Simulation summary

With r2SCAN+rVV10, we obtain for perovskite LaNO2Zr a formation enthalpy of -3.1 eV per atom.

With r²SCAN, we obtain for BiF15Zr3 [R3m] a formation enthalpy of -3.7 eV per atom.

With r²SCAN, we obtain for BaRh [Cmcm] a formation enthalpy of -0.2 eV per atom.

With r2SCAN+rVV10, we obtain for As3Cd2Sr2 [C2/m] a formation enthalpy of -0.9 eV per atom.

Calculations on YTh2Sb2Te [P3m1] with r²SCAN yield a formation enthalpy of -1.2 eV per atom.

With r2SCAN+rVV10, we obtain for Br2K6O4Si [F-43m] a formation enthalpy of -1.9 eV per atom.

Calculations on As2NbSc [P63/mmc] with r²SCAN yield a formation enthalpy of -1.1 eV per atom.

Calculations on Te4Y3 [Pm-3m] with r2SCAN+rVV10 yield a formation enthalpy of -1.6 eV per atom.

With GGA-PBEsol, we obtain for H4Pd4PtSc [Cmmm] a formation enthalpy of -0.5 eV per atom.

Calculations on B2C2Ca [I4/mcm] with HSE yield a formation enthalpy of -0.4 eV per atom.

With GGA-PBEsol, we obtain for H2NaNbO4 [Pc] a formation enthalpy of -1.9 eV per atom.

Calculations on zinc-blende lithium iodide with r2SCAN+rVV10 yield a formation enthalpy of -1.4 eV per atom. In the lab, LiI (cubic, Fm-3m) shows a formation enthalpy of -270.3 kJ/mol (298 K).

Calculations on Cl6MgMn [R3] with r2SCAN+rVV10 yield a formation enthalpy of -1.6 eV per atom.

With optB86b-vdW, we obtain for 2H-tantalum disulphide a formation enthalpy of -1.1 eV per atom. Experimentally, it has a formation enthalpy of -1.223 eV/atom (powder, Kubaschewski's thermochemical tables).

With r²SCAN, we obtain for AlB2-type holmium diboride a formation enthalpy of -0.7 eV per atom.

Calculations on Mg3Zn [I4/mmm] with r²SCAN yield a formation enthalpy of 0.0 eV per atom.